Task: estimate the HSEsol result for orthorhombic Si3Ge5 in Pmm2, #25.
Answer: calculated smallest direct gap 1.120 eV

Task: estimate the DFT-PBEsol result for Ra2Ba3SrSe6 in Cm (remark: doubtful: it relaxed to a cell whose proportions differ from the given one's by over 8%).
Answer: bulk modulus 40 GPa

Q: What does HISS give for CaCdAl8O14 in C2 (-0.75% uniaxial strain along [010])?
A: The calculated smallest direct gap is 6.238 eV.

Q: What does DFT-PBEsol give for monoclinic Cd3ZnS3Te in Pm, #6 (biaxial ε∥ = +1%, (010) plane) (remark: without LO-TO splitting)?
A: The top optical phonon is 296 cm⁻¹.

Task: estimate the SevenNet-l3i5 (machine-learned potential) result for RbSr2O6I in R-3.
Answer: energy of formation -1.7 eV per atom

Task: estimate the DFT-HSE06 result for trigonal LiRuF6 in P312, #149 ((0001) biaxial strain, ε∥ = +2.4%, ε⊥ = 0).
Answer: mean distance to the nearest neighbour 1.893 Å, shortest distance from Ru to its first shell of neighbours 1.857 Å and longest distance from Ru to its first shell of neighbours 1.857 Å

Q: What does DFT (LDA) give for alpha-cristobalite germania in P4_12_12, #92?
A: The calculated band gap is 3.4 eV.
Measurements on GeO2 (rutile, P42/mnm) find a band gap of 4.68 eV.

Q: What does DFT-HSE06 give for orthorhombic potassium aurate in Cmcm, #63 (biaxial ε∥ = +1.5%, (001) plane)?
A: The calculated smallest direct gap is 3.745 eV.

Task: estimate the DFT-HSE06 result for LiLu2RuO6 in P21/c (-2.4% uniaxial strain along [010]) (remark: without LO-TO splitting).
Answer: top optical phonon 722 cm⁻¹

Q: What does DFT-r2SCAN give for MgAsTe in Pmn21?
A: The volume is 26 Å³ per atom.

Q: What does r2SCAN+rVV10+SOC give for trigonal HfPt4Se9Te in P3m1, #156 (biaxial ε∥ = +0.8%, (0001) plane)?
A: The density of states within about 0.4 eV of the Fermi level is 0.238 states/eV per atom, the energy relative to the unstrained cell is 1.439 meV/atom and the mean in-plane stress, positive in tension is 1.264 GPa.

Task: estimate the DFT-HSE06 result for rhombohedral lead hafnate in R3m, #160 (at a pressure of 15 GPa).
Answer: volume 13 Å³ per atom
As measured, PbHfO3 (Pbam) at ambient pressure has a volume of 13.97 Å³/atom (diffraction).

Q: What does DFT-r2SCAN give for hexagonal Mg2CdBN3 in P6_3/mmc, #194 (remark: doubtful: the gap is so narrow that the bands may be crossed or inverted)?
A: The calculated smallest direct gap is 0.078 eV.

Q: What does r2SCAN+D3(BJ) give for rhombohedral In2Sb2S3Se3 in R3m, #160 (biaxial ε∥ = +1%, (0001) plane)?
A: The lowest optical phonon at the zone centre (negative if imaginary) is 18.47 cm⁻¹.

Q: What does DFT-r2SCAN give for tetragonal Ti2VNi in P4/mmm, #123?
A: The calculated band gap is 0.0 eV.

Task: estimate the DFT-HSE06 result for rhombohedral Al3B2As5 in R3m, #160.
Answer: volume 19 Å³ per atom